Crystal  Symmetry  Case  experiment  Theory  Volume [Å³/atom]
TiVO4  I-4m2  -  -  PET-OMat-S (machine-learned potential)  11.6
AsTe  Fm-3m  -  -  MACE-MPA-0 (machine-learned potential)  25.9
Ir₂Ni₆TaSi₃  Pm  -  -  PET-OMat-S (machine-learned potential)  12.3
Ag2HgSi  F-43m  -  -  revTPSS  17.8
Ta₂TiMoS₈  Pmm2  (010) plane strained biaxially by +0.5%  -  r2SCAN+D3(BJ)  19.2
RbAgO  I4/mmm  -  volume = 23.74 Å³/atom (diffraction)  DFT (PBE)  25.8
BaFe₂HfO₆  P4/mmm  -  -  PET-OMat-S (machine-learned potential)  12.0
In₂Al₃NP₄  R3m  under 4 GPa  -  GFN1-xTB (tight binding)  20.7
Ga₃AlN₂As₂  P3m1  -  -  DFT (PBE)  17.3
Nb5Mn5Si6  P31m  at 4 GPa  -  DFT (PBE)  14.0
W₂S₃Te  Imm2  -  -  DFT-LDA  19.2
beta-Lu₂Si₂O₇  -  uniaxial strain ∥ [100]: -2.4%  unstrained Lu2Si2O7 (C2/m): volume = 12.51 Å³/atom (293 K, diffraction)  DFT (PBEsol)  12.5